Computed values

Crystal	Symmetry	System	Functional	Remark	Result	measured
C10H6B2F4N4	C2/m	at 6 GPa	MACE-MPA-0+D3(BJ) (machine-learned potential)	-	volume 8.9 A^3/atom	C10H6B2F4N4 (C2/m) at ambient pressure: volume = 11.02 Å³/atom (295 K, diffraction)
orthorhombic ordered CaMg₀.₂₅Zn₀.₇₅Ge	Imm2, no. 44	-	GGA-PBEsol	-	mass density 4.365 g/cm^3; average nearest-neighbor distance ⟨d_NN⟩ 2.695 Å; length of lattice vector a 4.342 Å; lattice constant b 15.56 Å; c 7.558 Å; ⟨d_NN⟩ (Ca site, 12-fold coordination) 3.180 Å	-
monoclinic C₈H₁₈N₂O₄	C2/m, no. 12	at a pressure of 4.5 GPa	rVV10	-	volume 6.9 A^3/atom	C8H18N2O4 (C2/m) at ambient pressure: volume = 8.38 Å³/atom (298 K, diffraction)
monoclinic ReTi₂S₃Se₃	Cm, no. 8	-	MACE-MPA-0 (machine-learned potential)	doubtful: it includes the strain energy of another functional's geometry	E_form -0.84 eV per atom	-
C2H10N2O5	P21212	at 8 GPa	TASK	doubtful	reciprocal of the direction-averaged inverse hole effective mass 3.166 m_0	-
rhombohedral ordered Mg₀.₆Hg₀.₄S₀.₂Te₀.₈	R3m, no. 160	ε = +3% along [11̄00], all other strain components zero	SOGGA11-X	-	calculated band-gap energy 2.79 eV	-
In2Ga3As5	Imm2	-	GFN1-xTB (tight binding)	-	min. optical phonon freq. at Γ (imag. as negative) 19.60 cm⁻¹	-
orthorhombic TiMoAs₂ (titanium molybdenum arsenide)	Pmc2₁, no. 26	-	TPSS	-	average DOS within approximately ±0.2 eV of the Fermi level 0.444 states/eV per atom	-
monoclinic ordered Cs₀.₅Rb₀.₂₅K₀.₂₅CdP	C2/m, no. 12	ε_biax = -2% in the (010) plane	r²SCAN	-	length of lattice vector a 22.72 Å; lattice constant b 4.466 Å; c 7.506 Å; mass density 4.450 g/cm^3; average nearest-neighbor distance ⟨d_NN⟩ 2.898 Å; d_min(Cd–first shell) 2.517 Å	-
hexagonal MgSc₂N (magnesium scandium nitride)	P6₃/mmc, no. 194	(0001) plane strained biaxially by +3%, remaining dimensions unchanged	r²SCAN	-	average nearest-neighbor distance ⟨d_NN⟩ 2.533 Å; d_min(Mg–first shell) 3.335 Å; longest Mg bond length in the first coordination shell 3.355 Å	-
monoclinic CAsF₅N₂OTe₂	P2₁/c, no. 14	-	rVV10	-	min. optical phonon freq. at Γ (imag. as negative) 11.32 cm⁻¹	-
tetragonal ordered PbMgS₀.₅Se₁.₅	P4mm, no. 99	ε_biax = -1.5% in the (110) plane	DFT-LDA	-	ΔE vs. the undeformed cell 5.775 meV per atom; mean in-plane stress σ_∥ (positive = tensile) -2.683 GPa; reciprocal of the direction-averaged inverse hole effective mass 0.402 m_0	-